Computed values

DFT (PBE) run on orthorhombic SrZrO3 in Pnma finished: cell volume per atom = 14.1 A^3/atom; vs observed: volume = 13.79 Å³/atom (diffraction)
r2SCAN meta-GGA run on tetragonal NaPH2 in P42/mnm finished: cell volume per atom = 18.4 A^3/atom
r²SCAN+U run on rhombohedral TiSnO3 in R-3 finished: cell volume per atom = 16.2 A^3/atom
HSE06 hybrid DFT run on rhombohedral BaGeF6 in R-3 finished: cell volume per atom = 18.1 A^3/atom; vs observed: BaGeF6 (R-3m): volume = 13.63 Å³/atom (diffraction)
r2SCAN meta-GGA run on thallium purple bronze TlMo6O17 finished: cell volume per atom = 15.6 A^3/atom
r2SCAN meta-GGA run on monoclinic KB2H7 in C2 finished: cell volume per atom = 11.4 A^3/atom
r2SCAN meta-GGA run on monoclinic CsScHfO4 in P21/m finished: cell volume per atom = 17.9 A^3/atom
r2SCAN meta-GGA run on orthorhombic LuYSc2O6 in Pmn21 finished: cell volume per atom = 12.1 A^3/atom
r2SCAN meta-GGA run on tetragonal AcBiPo in I4/mmm finished: cell volume per atom = 37.1 A^3/atom
r²SCAN+U run on Li2Ni3Fe2O7 in Cm finished: cell volume per atom = 9.0 A^3/atom
r2SCAN meta-GGA run on Ti2SeS2 in Immm finished: cell volume per atom = 18.5 A^3/atom
r2SCAN meta-GGA run on tetragonal Ni4Al4Si in P-4c2, spin-unpolarized finished: cell volume per atom = 13.4 A^3/atom
r²SCAN+U run on orthorhombic GdYFe2O6 in Pmc21 finished: cell volume per atom = 11.5 A^3/atom
r2SCAN meta-GGA run on tetragonal Mo2ReGaGe5 in I4mm finished: cell volume per atom = 14.8 A^3/atom
DFT (PBE) run on Ba2GeS4 in Ama2 finished: cell volume per atom = 29.8 A^3/atom; vs observed: Ba2GeS4 (Pnma): volume = 26.92 Å³/atom (diffraction)
r²SCAN+rVV10 run on cubic Ru2Sb in Fm-3m finished: cell volume per atom = 18.1 A^3/atom